Simulation summary

We ran rev-vdW-DF2 on CdI2-type MnI2 (remark: not the ground state) and found that its a-axis length is 4.101 angstrom, its lattice constant c is 6.775 angstrom, its crystallographic density Dx is 5.197 g/cm^3, its mean nearest-neighbor separation is 2.890 angstrom, its shortest I–neighbor distance in the first coordination shell is 2.890 angstrom and its largest I–ligand distance in the first coordination shell is 2.890 angstrom. Experiment gives MnI2 (P-3m1) a = 4.16 Å and a density of 5 g/cm³ (given as specific gravity).
We ran DFT (PBEsol) on WS2 (P4_2/mnm) and found that its a-axis length is 5.836 angstrom, its lattice constant c is 3.172 angstrom, its crystallographic density Dx is 7.624 g/cm^3, its mean nearest-neighbor separation is 2.356 angstrom and its shortest W–X distance (X any atom) is 2.356 angstrom. In the lab, WS2 (P63/mmc) shows a density of 7.6 g/cm³.
We ran DFT (PBE) on Fe6TeSe5 (R3) (4 GPa) and found that its a-axis length is 6.265 angstrom, its lattice constant c is 17.70 angstrom, its crystallographic density Dx is 7.100 g/cm^3, its mean nearest-neighbor separation is 2.447 angstrom, its shortest Te–neighbor distance in the first coordination shell is 2.797 angstrom and its largest Te–ligand distance in the first coordination shell is 2.797 angstrom.
We ran rVV10 on TiSnSe4 (P3m1) (P3m1 order with 0% unlike pairs) and found that its a-axis length is 3.767 angstrom, its lattice constant c is 12.28 angstrom, its crystallographic density Dx is 5.306 g/cm^3 and its mean nearest-neighbor separation is 2.681 angstrom.
We ran DFT (r2SCAN) on Sc2GaN3 (P-3m1) and found that its a-axis length is 3.136 angstrom, its lattice constant c is 7.538 angstrom, its crystallographic density Dx is 5.216 g/cm^3, its mean nearest-neighbor separation is 2.192 angstrom, its shortest Sc–neighbor distance in the first coordination shell is 2.216 angstrom and its largest Sc–ligand distance in the first coordination shell is 2.235 angstrom.
When ordered Hf0.6Zr0.4N (I4/mmm) is calculated with DFT (PBEsol), the a-axis length is 3.191 angstrom, the lattice constant c is 22.62 angstrom, the crystallographic density Dx is 11.36 g/cm^3, the mean nearest-neighbor separation is 2.240 angstrom, the shortest Hf–neighbor distance in the first coordination shell is 2.227 angstrom and the largest Hf–ligand distance in the first coordination shell is 2.256 angstrom.
We ran DFT (PBEsol) on L12 Ag3In (10 GPa) and found that its a-axis length is 4.033 angstrom, its crystallographic density Dx is 11.10 g/cm^3, its mean nearest-neighbor separation is 2.852 angstrom, its shortest Ag–neighbor distance in the first coordination shell is 2.852 angstrom, its largest Ag–ligand distance in the first coordination shell is 2.852 angstrom and its volume strain εV is -7.549 %. Experimentally, Ag3In (Pm-3m) at ambient pressure has a = 4.144 Å (diffraction).
We ran PBE+U on GdNi6As4 (P-6m2) and found that its a-axis length is 6.865 angstrom and its lattice constant c is 3.791 angstrom.
We ran DFT (PBE) on BaCaCu2O4 (Amm2) (2 GPa) and found that its a-axis length is 3.993 angstrom, its length of lattice vector b is 3.678 angstrom, its lattice constant c is 16.25 angstrom, its crystallographic density Dx is 5.126 g/cm^3, its mean nearest-neighbor separation is 2.054 angstrom and its shortest Ca–neighbor distance in the first coordination shell is 2.446 angstrom.
We ran DFT-LDA on ScCoTeSe (P3m1) and found that its a-axis length is 3.684 angstrom, its lattice constant c is 6.116 angstrom, its crystallographic density Dx is 7.171 g/cm^3 and its mean nearest-neighbor separation is 2.522 angstrom.
We ran PBE+U on Er4EuFe2B7 (Cmmm) and found that its a-axis length is 8.069 angstrom, its length of lattice vector b is 14.25 angstrom and its lattice constant c is 3.764 angstrom.
We ran PBE+D3(BJ) on ordered InSe0.75S0.25 (Cm) and found that its a-axis length is 16.67 angstrom, its length of lattice vector b is 3.999 angstrom, its lattice constant c is 6.923 angstrom, its crystallographic density Dx is 5.291 g/cm^3, its mean nearest-neighbor separation is 2.615 angstrom and its interaxial angle β in the conventional cell is 97.91 degrees.
When MoPt2Si3 (Pmc2_1) ([001] axis strained uniaxially by -0.5%) is calculated with DFT (PBEsol), the a-axis length is 3.493 angstrom, the length of lattice vector b is 9.143 angstrom, the lattice constant c is 5.436 angstrom, the crystallographic density Dx is 10.91 g/cm^3, the mean nearest-neighbor separation is 2.431 angstrom and the shortest Mo–neighbor distance in the first coordination shell is 2.517 angstrom. In experiments on MoPt2Si3 (Pmc21), a = 3.484, b = 9.151, c = 5.482 Å (293 K, diffraction, on the paper's own axes).
We ran DFT (PBEsol) on Ba2ZrTiO6 (P4/mmm) (8 GPa) and found that its a-axis length is 4.046 angstrom, its lattice constant c is 8.026 angstrom, its crystallographic density Dx is 6.441 g/cm^3, its mean nearest-neighbor separation is 2.146 angstrom, its shortest Ba–neighbor distance in the first coordination shell is 2.796 angstrom and its largest Ba–ligand distance in the first coordination shell is 2.904 angstrom.
We ran PBE+U on schafarzikite (FeSb2O4) and found that its a-axis length is 8.793 angstrom and its lattice constant c is 6.045 angstrom. In the lab, it shows a = 8.61, c = 5.93 Å (schafarzikite).
We ran DFT (PBEsol) on MnP-type PdGe (biaxially strained by -2% in the (010) plane) and found that its a-axis length is 5.595 angstrom, its length of lattice vector b is 3.684 angstrom, its lattice constant c is 6.075 angstrom, its crystallographic density Dx is 9.498 g/cm^3, its mean nearest-neighbor separation is 2.472 angstrom and its shortest Pd–neighbor distance in the first coordination shell is 2.472 angstrom. In the lab, PdGe (Pnma) shows a = 5.8, b = 3.5 Å (powder, X-ray diffraction, on the paper's own axes).
We ran DFT (PBE) on RhCo2Pt3 (P4/mmm) and found that its a-axis length is 2.714 angstrom, its lattice constant c is 11.38 angstrom, its crystallographic density Dx is 15.97 g/cm^3, its mean nearest-neighbor separation is 2.659 angstrom, its shortest Pt–neighbor distance in the first coordination shell is 2.642 angstrom and its largest Pt–ligand distance in the first coordination shell is 2.782 angstrom.
We ran DFT (r2SCAN) on TiNbCo4 (R-3m) (remark: doubtful: the cells may be in different spin or electronic states, so their differences needn't come from the stated change) and found that its a-axis length is 4.686 angstrom.
We ran DFT (r2SCAN) on Nb3WO8 (P2/m) and found that its a-axis length is 4.956 angstrom, its length of lattice vector b is 2.831 angstrom, its lattice constant c is 9.926 angstrom, its crystallographic density Dx is 7.042 g/cm^3, its mean nearest-neighbor separation is 1.994 angstrom and its interaxial angle β in the conventional cell is 90.24 degrees.
When TaWCo6 (P4/mmm) is calculated with DFT (PBEsol), the a-axis length is 3.565 angstrom, the lattice constant c is 7.131 angstrom, the crystallographic density Dx is 13.16 g/cm^3 and the mean nearest-neighbor separation is 2.499 angstrom.
We ran DFT-LDA on FeB-type TiSi (Pnma) and found that its a-axis length is 6.408 angstrom, its length of lattice vector b is 3.594 angstrom, its lattice constant c is 4.929 angstrom, its crystallographic density Dx is 4.445 g/cm^3, its mean nearest-neighbor separation is 2.450 angstrom and its shortest Si–neighbor distance in the first coordination shell is 2.377 angstrom. In experiments on it, a = 6.55, b = 3.64, c = 4.99 Å (published cell of synthetic TiSi, on the paper's own axes) and the density is 4.34 g/cm³ (FeB type).
We ran DFT (PBE) on ordered Hf0.6Ti0.4N (Immm) and found that its a-axis length is 3.144 angstrom, its length of lattice vector b is 4.443 angstrom, its lattice constant c is 15.72 angstrom, its crystallographic density Dx is 10.61 g/cm^3 and its mean nearest-neighbor separation is 2.211 angstrom.
We ran PBE+D3(BJ) on WReSe4 (P-6m2) and found that its a-axis length is 3.277 angstrom, its lattice constant c is 12.67 angstrom, its crystallographic density Dx is 9.669 g/cm^3 and its mean nearest-neighbor separation is 2.530 angstrom.
We ran rev-vdW-DF2 on FeNbTe4 (Pm) (biaxially strained by -3% in the (001) plane) and found that its a-axis length is 6.046 angstrom, its length of lattice vector b is 3.529 angstrom, its lattice constant c is 13.36 angstrom, its crystallographic density Dx is 7.680 g/cm^3, its mean nearest-neighbor separation is 2.637 angstrom and its shortest Fe–neighbor distance in the first coordination shell is 2.456 angstrom.
When ordered Sn0.5Ge0.5 (Fmmm) is calculated with DFT (r2SCAN), the a-axis length is 5.442 angstrom, the length of lattice vector b is 6.032 angstrom, the lattice constant c is 11.39 angstrom, the crystallographic density Dx is 6.801 g/cm^3, the mean nearest-neighbor separation is 2.701 angstrom and the shortest Ge–neighbor distance in the first coordination shell is 2.580 angstrom.
We ran DFT (PBE) on SmZnSi (P4/nmm) and found that its a-axis length is 4.225 angstrom, its lattice constant c is 7.065 angstrom, its crystallographic density Dx is 6.419 g/cm^3, its mean nearest-neighbor separation is 2.773 angstrom, its shortest Si–neighbor distance in the first coordination shell is 2.613 angstrom and its largest Si–ligand distance in the first coordination shell is 2.613 angstrom.
When ordered W0.75Mo0.25S2 (Pmm2) (biaxially strained by -0.5% in the (010) plane) is calculated with PBE+D3(BJ), the a-axis length is 3.137 angstrom, the length of lattice vector b is 12.14 angstrom, the lattice constant c is 5.434 angstrom, the crystallographic density Dx is 7.257 g/cm^3, the mean nearest-neighbor separation is 2.401 angstrom and the shortest W–neighbor distance in the first coordination shell is 2.397 angstrom.
When wurtzite MgO is calculated with DFT (PBE), the a-axis length is 3.312 angstrom, the lattice constant c is 5.112 angstrom, the crystallographic density Dx is 2.756 g/cm^3 and the mean nearest-neighbor separation is 1.990 angstrom. When MgO (Fm-3m) is measured, the density is 3.58 g/cm³ (Irtran 5).
We ran DFT (PBE) on Hf2CoNi2Si4 (Imm2) (12 GPa) and found that its a-axis length is 3.904 angstrom, its length of lattice vector b is 6.753 angstrom, its lattice constant c is 9.362 angstrom, its crystallographic density Dx is 8.686 g/cm^3, its mean nearest-neighbor separation is 2.368 angstrom and its shortest Ni–neighbor distance in the first coordination shell is 2.308 angstrom.
When NiCu4 (C2/m) (biaxially strained by +0.5% in the (100) plane) is calculated with DFT-LDA, the a-axis length is 8.205 angstrom, the length of lattice vector b is 2.489 angstrom, the lattice constant c is 6.096 angstrom, the crystallographic density Dx is 9.639 g/cm^3, the mean nearest-neighbor separation is 2.459 angstrom and the shortest Ni–neighbor distance in the first coordination shell is 2.456 angstrom.
When galena (PbS) (Fm-3m) (+3.6% uniaxial strain along [111]) is calculated with DFT (PBE), the a-axis length is 6.035 angstrom, the crystallographic density Dx is 7.240 g/cm^3, the mean nearest-neighbor separation is 3.018 angstrom, the shortest S–neighbor distance in the first coordination shell is 3.018 angstrom, the largest S–ligand distance in the first coordination shell is 3.018 angstrom and the average transverse strain is -1.144 %. In experiments on unstrained PbS (Fm-3m), the density is 7.5 g/cm³ (300 K). In experiments on unstrained PbS (cubic, Fm-3m), a = 5.91 Å.
We ran DFT (PBE) on ordered InSb0.75P0.25 (P-43m) and found that its a-axis length is 6.464 angstrom, its crystallographic density Dx is 5.259 g/cm^3 and its mean nearest-neighbor separation is 2.727 angstrom.